Computed values

At the GFN1-xTB (tight binding) level, B20 CoSi [P2$_1$3, No. 198] shows a polycrystalline shear modulus in the Voigt-Reuss-Hill approximation of 74.44 GPa, a Young's modulus (Voigt–Reuss–Hill average) of 198.1 GPa, an elastic modulus C$_{11}$ of 316.8 GPa, an elastic modulus C$_{12}$ of 134.0 GPa, an elastic modulus C$_{44}$ of 64.89 GPa and a Poisson's ratio (Hill) of 0.331. In experiments on it, the C11 is 345.3 GPa (single crystal, 300 K), the C12 is 131.3 GPa (single crystal, 300 K) and the C44 is 115.9 GPa (single crystal, 300 K).
According to WC, Sr$_2$MnCoO$_6$ [P4/mmm, No. 123] (remark: doubtful: it includes the strain energy of another functional's geometry) has a formation enthalpy of -2.17 eV atom⁻¹.